First-principles data

Ta in Im-3m, +2.25% shear strain between [110] and [001]; LAK; density of states N(E) averaged over approximately E$_F$ ± 0.2 eV: 1.278 states/eV per atom; mean carrier speed at the Fermi energy: 5.771 10⁵ m/s; free-carrier plasma energy averaged over all directions: 8.066 eV; directionally averaged resistivity–mean free path product: 4.825 10⁻¹⁶ Ω m²; strain energy: 2.640 meV/atom; shearing stress (τ): 1.959 GPa [measured: unstrained Ta (Im-3m): plasma energy = 7.2 eV (295 K, Drude fit)]
scandium monotelluride in P4/nmm; WC; density of states N(E) averaged over approximately E$_F$ ± 0.2 eV: 0.665 states/eV per atom; mean carrier speed at the Fermi energy: 3.677 10⁵ m/s
Pd$_3$Al$_2$ in I4/mmm; r2SCAN-L; density of states N(E) averaged over approximately E$_F$ ± 0.2 eV: 0.318 states/eV per atom
HfTiZnGa in I$\bar{4}$m2; WC; density of states N(E) averaged over approximately E$_F$ ± 0.2 eV: 0.804 states/eV per atom; mean carrier speed at the Fermi energy: 3.351 10⁵ m/s
AuGa in P2$_1$/m, in the unit cell of AuSn; DFT-r2SCAN; density of states N(E) averaged over approximately E$_F$ ± 0.2 eV: 0.331 states/eV per atom; mean carrier speed at the Fermi energy: 9.360 10⁵ m/s
CaRu$_3$B$_2$ in P6/mmm; SCAN; density of states N(E) averaged over approximately E$_F$ ± 0.2 eV: 0.964 states/eV per atom
KRbAuBr$_3$I in Pm; DFT-r2SCAN; density of states N(E) averaged over approximately E$_F$ ± 0.2 eV: 0.402 states/eV per atom
ZrHfNbN$_3$ in P3m1, under biaxial strain of -0.75% in the (0001) plane; DFT (LDA); density of states N(E) averaged over approximately E$_F$ ± 0.2 eV: 0.337 states/eV per atom; strain energy: 2.082 meV/atom; average in-plane normal stress (+ tensile, − compressive): -3.783 GPa
CsCl-type PdLi in Pm$\bar{3}$m; WC; density of states N(E) averaged over approximately E$_F$ ± 0.2 eV: 0.329 states/eV per atom; mean carrier speed at the Fermi energy: 7.691 10⁵ m/s
A15 Mo$_3$Sn in Pm$\bar{3}$n; SG4; density of states N(E) averaged over approximately E$_F$ ± 0.2 eV: 0.594 states/eV per atom
ZrHf$_3$N$_4$ in I4/mmm, in the unit cell of ZrTi$_3$N$_4$; SG4; density of states N(E) averaged over approximately E$_F$ ± 0.2 eV: 0.259 states/eV per atom
SrHgIn$_2$Ge in I4mm, under biaxial strain of -2.4% in the (110) plane; DFT (LDA); density of states N(E) averaged over approximately E$_F$ ± 0.2 eV: 0.304 states/eV per atom
MoSi2-type Ti$_2$Pd in I4/mmm; MVS; density of states N(E) averaged over approximately E$_F$ ± 0.2 eV: 0.603 states/eV per atom; mean carrier speed at the Fermi energy: 4.359 10⁵ m/s
CuSn$_2$Sb in R3m, in the unit cell of AuSn$_2$Sb; DFT-r2SCAN; density of states N(E) averaged over approximately E$_F$ ± 0.2 eV: 0.518 states/eV per atom; mean carrier speed at the Fermi energy: 6.833 10⁵ m/s; free-carrier plasma energy averaged over all directions: 5.618 eV; ab-plane unscreened plasma frequency: 5.394 eV; unscreened plasma frequency along c: 6.041 eV; directionally averaged resistivity–mean free path product: 13.04 10⁻¹⁶ Ω m²
Sc$_2$Zr$_2$CoNiZn$_2$ in I4mm, at 4 gigapascals; r2SCAN+SOC (remark: doubtful: the average over energy may be far from the value at the Fermi level itself, and can even change the other way); density of states N(E) averaged over approximately E$_F$ ± 0.2 eV: 0.755 states/eV per atom
TiMo$_5$AlAg in Pmm2; DFT-HSE06; density of states N(E) averaged over approximately E$_F$ ± 0.2 eV: 0.634 states/eV per atom
Ir3Ga2Al in P4/mmm; PBEsol+SOC; density of states N(E) averaged over approximately E$_F$ ± 0.2 eV: 0.346 states/eV per atom
CaCu$_4$In in F$\bar{4}$3m; DFT-r2SCAN; density of states N(E) averaged over approximately E$_F$ ± 0.2 eV: 0.453 states/eV per atom; free-carrier plasma energy averaged over all directions: 5.133 eV; directionally averaged resistivity–mean free path product: 11.62 10⁻¹⁶ Ω m²
hafnium monoboride in Cmcm; HSE03; density of states N(E) averaged over approximately E$_F$ ± 0.2 eV: 0.355 states/eV per atom; mean carrier speed at the Fermi energy: 6.056 10⁵ m/s
ZrVRu$_2$ in Fm$\bar{3}$m; HISS; density of states N(E) averaged over approximately E$_F$ ± 0.2 eV: 0.508 states/eV per atom; mean carrier speed at the Fermi energy: 4.338 10⁵ m/s
SrCa$_3$Li$_2$ in P4mm, in the unit cell of SrCa$_3$Zn$_2$; PBEsol+SOC; density of states N(E) averaged over approximately E$_F$ ± 0.2 eV: 1.026 states/eV per atom
W2Mo in P4/mmm; DFT-r2SCAN; density of states N(E) averaged over approximately E$_F$ ± 0.2 eV: 0.465 states/eV per atom; free-carrier plasma energy averaged over all directions: 7.359 eV; ab-plane unscreened plasma frequency: 7.340 eV; unscreened plasma frequency along c: 7.397 eV; directionally averaged resistivity–mean free path product: 8.090 10⁻¹⁶ Ω m²; (ρλ)_ab: 8.227 10⁻¹⁶ Ω m²
Ti2MoAu in Ama2; vdW-DF-cx (remark: doubtful: the average over energy may be far from the value at the Fermi level itself, and can even change the other way); density of states N(E) averaged over approximately E$_F$ ± 0.2 eV: 0.802 states/eV per atom
Sc2HfO in P63/mmc; DFT-PBEsol; density of states N(E) averaged over approximately E$_F$ ± 0.2 eV: 0.777 states/eV per atom; G$_{Hill}$: 68.26 GPa; E$_{Hill}$: 170.5 GPa; second-order elastic constant C$_{11}$: 218.0 GPa; second-order elastic constant C$_{12}$: 65.19 GPa; second-order elastic constant C$_{13}$: 56.54 GPa